Simulation summary

| crystal | symmetry | system | functional | remark | result | observed |
|---|---|---|---|---|---|---|
| orthorhombic InGa4As4P | Imm2, #44 | - | r2SCAN meta-GGA | - | electron effective mass m* 0.06 m₀ | - |
| tetragonal magnesium chromate | I4_1/amd, #141 | - | DFT-LDA | doubtful: it includes the strain energy of another functional's geometry | formation energy from the elements -2.54 eV atom⁻¹ | MgCrO4 (phase not stated): formation enthalpy -2.3 eV/atom |
| Ag3Cl2At | Imm2 | - | DFT (PBEsol) | doubtful: it relaxed to a cell whose proportions differ from the given one's by over 8%; without LO-TO splitting | ω_max(Γ) 194 cm^-1 | - |
| InGa2AlAs4 | Pmm2 | +2.4% biaxial strain in the (100) plane, other dimensions held | r2SCAN meta-GGA | - | calculated band-gap energy 0.54 eV | - |
| tetragonal zinc hafnium nitride (ZnHfN2) | I-42d, #122 | - | DFT (PBEsol) | - | frequency of the lowest Γ-point optical mode (negative values denote imaginary frequencies) 130.7 cm^-1; orientationally averaged electronic relative permittivity εr,∞ 6.847; average lattice thermal conductivity at 300 K 19.11 W/mK; in-plane (⊥ c) lattice thermal conductivity at 300 K 18.53 W/mK; c-axis component of the lattice thermal conductivity tensor at 300 K 20.28 W/mK; isotopically pure lattice thermal conductivity κ_pure at 300 K, averaged over x, y and z 20.14 W/mK | - |
| tetragonal praseodymium ruthenium silicide (PrRuSi) | P4/nmm, #129 | keeping the PrCoSi lattice | r2SCAN meta-GGA | 4f moments left out | electronic density of states near the Fermi level (within about 0.2 eV) 0.739 states/eV per atom; largest local magnetic moment (spin contribution) 0.000 Bohr magnetons | unstrained PrRuSi (P4/nmm): ordered moment 2.67 μB (for Pr, neutron diffraction) |
| rhombohedral zirconium ditelluride | R-3m, #166 | +2.4% strain applied along the [11-20] axis | rVV10 | - | frequency of the lowest Γ-point optical mode (negative values denote imaginary frequencies) 90.98 cm^-1 | - |
| Sc4TiVNi6 | C2/m | - | r2SCAN meta-GGA | - | frequency of the lowest Γ-point optical mode (negative values denote imaginary frequencies) 38.03 cm^-1 | - |
| triclinic copper niobium vanadium oxide (CuNbVO6) | P1, #1 | - | BEEF-vdW | - | net spin moment 0.11 μB/atom | - |
| orthorhombic LaCo2PtAl2 intermetallic | Cccm, #66 | - | HSE06 hybrid DFT | - | formation energy from the elements -0.49 eV atom⁻¹ | - |
| 3R-tungsten disulfide | R3m, #160 | - | HSE06+D3(BJ) | - | calculated band-gap energy 1.35 eV | optical gap 2.07 eV (3R) |
| B2 VRu | Pm-3m | +4.5% uniaxial strain along [111] | HISS | - | calculated band-gap energy 0.00 eV | unstrained VRu (CsCl type, Pm-3m): band gap 0 eV (a metal, no gap) |
| rhombohedral lithium hydride | R3m, #160 | -4.5% (0001) biaxial strain, out-of-plane dimension fixed | rev-vdW-DF2 | - | calculated band-gap energy 3.35 eV | - |
| tetragonal lead mercury telluride (Pb6HgTe7) | I4/mmm, #139 | - | r2SCAN meta-GGA | - | formation energy from the elements -0.43 eV atom⁻¹ | - |
| famatinite Cu3SbS4 | I-42m | +1% uniaxial strain along [100] | r²SCAN+D3(BJ)+SOC | - | electronic density of states near the Fermi level (within about 0.2 eV) 0.134 states/eV per atom; strain energy 0.301 meV per atom; axial stress under uniaxial loading (tensile positive) 0.516 GPa | - |
| orthorhombic VNi intermetallic | Cmmm, #65 | keeping the VRh lattice | HSE06 hybrid DFT | - | electronic density of states near the Fermi level (within about 0.2 eV) 1.000 states/eV per atom; ⟨vF⟩ 2.539 10⁵ m/s | - |
| trigonal Y3PTe2 | P-3m1, #164 | - | MS2 | - | electronic density of states near the Fermi level (within about 0.2 eV) 0.441 states/eV per atom | - |
| tetragonal potassium ytterbium chloride (K2YbCl4) | I4/mmm, #139 | - | rMS-RPBEl | 4f levels left out | calculated band-gap energy 5.62 eV | - |
| Na4CaSb2 | R-3m | - | MS-PBEl | - | formation energy from the elements -0.56 eV atom⁻¹ | - |
| tetragonal Cd3IrAu2 intermetallic | P4/mmm, #123 | - | HSE06 hybrid DFT | without LO-TO splitting | ω_max(Γ) 170 cm^-1 | - |
| tetragonal Na2CdCl2Br2 | I4/mmm, #139 | - | HSE06 hybrid DFT | - | frequency of the lowest Γ-point optical mode (negative values denote imaginary frequencies) -83.65 cm^-1 | - |
| rhombohedral SrMgCu2 intermetallic | R3m, #160 | - | optB86b-vdW | - | electronic density of states near the Fermi level (within about 0.2 eV) 0.478 states/eV per atom; ⟨vF⟩ 6.060 10⁵ m/s | - |
| roquesite (copper indium sulfide) | - | at 3 gigapascals | HSE06 hybrid DFT | - | calculated Eg^dir 1.325 eV | CuInS2 (I-42d) at ambient pressure: band gap 1.53 eV (bulk) |
| trigonal magnesium cadmium mercury selenide (MgCdHgSe3) | P3m1, #156 | - | PET-OMat-S (machine-learned potential) | - | shear modulus (VRH average) 14.95 GPa; Hill-averaged Young's modulus 40.26 GPa; elastic constant C11 68.60 GPa; elastic constant C12 34.02 GPa; elastic constant C13 29.31 GPa; elastic constant C33 70.63 GPa | - |
| Zr4RuCu | Cmmm | -0.5% biaxial strain in the (100) plane | r2SCAN meta-GGA | - | unit cell dimension a 4.650 Å; b-axis lattice constant 10.71 Å; c-axis length 4.599 Å; D_calc 7.679 g cm⁻³; ⟨dNN⟩ 2.820 Å; shortest Zr–neighbor distance in the first coordination shell 2.815 Å | - |
| tetragonal Mg4RhAu intermetallic | P4/mmm, #123 | - | HSE12s | - | frequency of the lowest Γ-point optical mode (negative values denote imaginary frequencies) 52.87 cm^-1 | - |
| Mg6In2O | P4/mmm | - | HSE06 hybrid DFT | - | frequency of the lowest Γ-point optical mode (negative values denote imaginary frequencies) 86.39 cm^-1 | - |
| trigonal MgAs2O6 | P-31m, #162 | - | AM05 | - | frequency of the lowest Γ-point optical mode (negative values denote imaginary frequencies) 194.1 cm^-1 | - |
| tetragonal silver gallium aluminum sulfide (Ag2GaAlS4) | I-4, #82 | - | r2SCAN meta-GGA | - | D_calc 4.281 g cm⁻³; ⟨dNN⟩ 2.339 Å; unit cell dimension a 5.745 Å; c-axis length 10.36 Å; mean distance between the sulfur site and the 2 closest atoms 2.273 Å | - |
| trigonal B6NP5 | P3m1, #156 | - | sX-LDA | - | calculated band-gap energy 1.36 eV | - |
| rhombohedral MgPb4SSe4 | R3m, #160 | - | vdW-DF2 | - | formation energy from the elements -0.68 eV atom⁻¹ | - |
| orthorhombic manganese cadmium oxide (MnCd3O4) | Pmmm, #47 | keeping the MgCd3O4 lattice | HSE06 hybrid DFT | - | largest local magnetic moment (spin contribution) 4.480 Bohr magnetons | - |